Computed values

At the PET-MAD-S 1.6 (machine-learned potential) level, trigonal Zn₂CdTe₃ (space group P3m1) (+1% uniaxial strain parallel to [11̄00]) shows a cell volume per atom of 31 Å³ per atom.
According to WC, monoclinic Ag₂CO₃ (space group P2₁/m) (-0.8% uniaxial strain parallel to [010]) has a cell volume per atom of 12 Å³ per atom. When unstrained Ag2CO3 (P21/m) is measured, the volume is 12.57 Å³/atom (diffraction).
According to PBE, trigonal NiCrSe₂ (space group P3̄m1) (remark: doubtful) has a magnetization M of 0.6 μ_B/atom.
According to PBE, tetragonal Sr₂SbCl (space group P4/mmm) has a cell volume per atom of 35 Å³ per atom.
According to EAM (force field), orthorhombic Cu₈NiPt₃ (space group Pmmm) has a cell volume per atom of 12 Å³ per atom.
According to PBEsol, wurtzite SiGe (space group P6₃mc) (-1.2% equibiaxial strain in (112̄0)) has a frequency of the lowest Γ-point optical mode (negative values denote imaginary frequencies) of 59.12 cm^-1.
According to PBE, ferroelectric orthorhombic ZrO₂ (+0.8% uniaxial strain parallel to [001]) (remark: doubtful) has an electron effective mass m* of 1.34 m_0.
At the RPBE level, FeCo2MnNi4 (space group P-4m2) shows a heat of formation of -0.1 eV per atom.
According to r²SCAN, a 2D sheet of GeSe (+6% in-plane biaxial strain) has an ionization potential of 5.5 eV.
At the PET-OMAD-S (machine-learned potential) level, rhombohedral HfGe₄SiN₈ (space group R3m) shows a G_VRH of 125.9 GPa, a Young's modulus (Voigt–Reuss–Hill average) of 321.6 GPa, an elastic stiffness constant C11 of 442.4 GPa, an elastic stiffness constant C12 of 167.6 GPa, an elastic stiffness constant C13 of 111.7 GPa and an elastic stiffness constant C33 of 496.9 GPa.
According to PBE, tetragonal NbP (space group I4₁md) has a frequency of the lowest Γ-point optical mode (negative values denote imaginary frequencies) of 179.5 cm^-1.
At the PBE level, triclinic GaInAs₂ (space group P1) shows an energy relative to the C2 ordering of 0.169 meV/atom.